DFT results

Rh5B in Cmcm, No. 63 by DFT (r2SCAN) -> calculated energy band gap 0.00 eV
MgMoO4 in P3121, No. 152 by evGW0 -> calculated energy band gap 8.21 eV [experimental value: MgMoO4 (C2/m): optical gap 4.97 eV (the energy at which the edge's Urbach tails converge, from 100 to 500 K, by optical absorption, on a single crystal)]
CaMg9O10 in Cmmm by hybrid DFT (HSE06) -> calculated energy band gap 5.93 eV
CaCrRhO4 in P21/m, No. 11 by r²SCAN+U -> calculated energy band gap 1.95 eV
LiTlF4 in P3, No. 143 by hybrid DFT (HSE06) -> calculated energy band gap 4.24 eV
CdF2 in R-3m by hybrid DFT (HSE06) -> calculated energy band gap 4.97 eV [experimental value: CdF2 (Fm-3m): band gap 8.0 eV (approximate value)]
SrGeO3 in Cmcm by hybrid DFT (HSE06) -> calculated energy band gap 5.00 eV [experimental value: SrGeO3 (cubic perovskite, Pm-3m): band gap 2.7 eV]
Ba2CaMg3P4 in P-4m2, No. 115 by HSEsol -> calculated energy band gap 1.16 eV
KIO3 in R3, No. 146 by DD-r²SCANH with spin-orbit coupling -> calculated energy band gap 5.26 eV [experimental value: KIO3 (P1): optical gap 4.02 eV (single crystal, 298 K, optical absorption edge)]
LaAgCdAs2 in P3m1, No. 156 by r²SCAN+rVV10 -> calculated energy band gap 0.87 eV
CsBiTe2 in R-3m, No. 166 by HSEsol -> calculated energy band gap 1.55 eV
Li4CoCl6F in F-43m by hybrid DFT (HSE06) -> calculated energy band gap 3.00 eV
TlRhSn2S6 in P-31m, No. 162 by hybrid DFT (HSE06) -> calculated energy band gap 1.95 eV
La3CO2I3 in P-1, No. 2 by hybrid DFT (HSE06) -> calculated energy band gap 1.09 eV
K2PtSb2 in Cmcm, No. 63 by hybrid DFT (HSE06) -> calculated energy band gap 0.00 eV
RuPSe in P21/c, No. 14 by hybrid DFT (HSE06) -> calculated energy band gap 2.03 eV
wurtzite AlP in P63mc, No. 186 by DD-RSH-CAM -> calculated energy band gap 2.87 eV [experimental value: AlP (F-43m): band gap 2.43 eV]
Ni4CuZn3 in P4/mmm, No. 123 by DFT (r2SCAN) -> calculated energy band gap 0.00 eV
Ba2SrI5Br in Pm by r²SCAN+rVV10 -> calculated energy band gap 3.58 eV
alpha-PdCl2 by optB86b-vdW -> calculated energy band gap 0.66 eV
EuPdTl2 in Cmcm, No. 63 by DFT (PBE) -> calculated energy band gap 0.00 eV
K2NiBr6 in P63mc, No. 186 by hybrid DFT (HSE06) -> calculated energy band gap 1.15 eV
LiMn3O2(BO3) in Pm by r²SCAN+U -> calculated energy band gap 2.04 eV
SrZrO3 in P4/mbm, No. 127 by GW (G0W0 from r²SCAN) -> calculated energy band gap 5.44 eV
BaSnS3 in Imma, No. 74 by hybrid DFT (HSE06) -> calculated energy band gap 0.46 eV
RaPdI4 in P21/c, No. 14 by hybrid DFT (HSE06) -> calculated energy band gap 2.17 eV
CsLuO2 in R3m, No. 160 by r²SCANh -> calculated energy band gap 3.85 eV
MnInO3 in Pnma, No. 62 by DFT (PBE) -> calculated energy band gap 0.00 eV
Ba2LaBiO6 in Fm-3m, No. 225 by DD-r²SCANH with spin-orbit coupling -> calculated energy band gap 4.72 eV [experimental value: Ba2LaBiO6 (phase not stated): optical gap 1.77 eV (powder, diffuse reflectance)]
Ca3Sc2Si3O12 garnet by an optimally tuned hybrid -> calculated energy band gap 7.49 eV
LaGd3Mg2Ni3 in Amm2 by DFT (r2SCAN) -> calculated energy band gap 0.00 eV
CsCrV2O7 in P2/c, No. 13 by r²SCAN+U -> calculated energy band gap 1.88 eV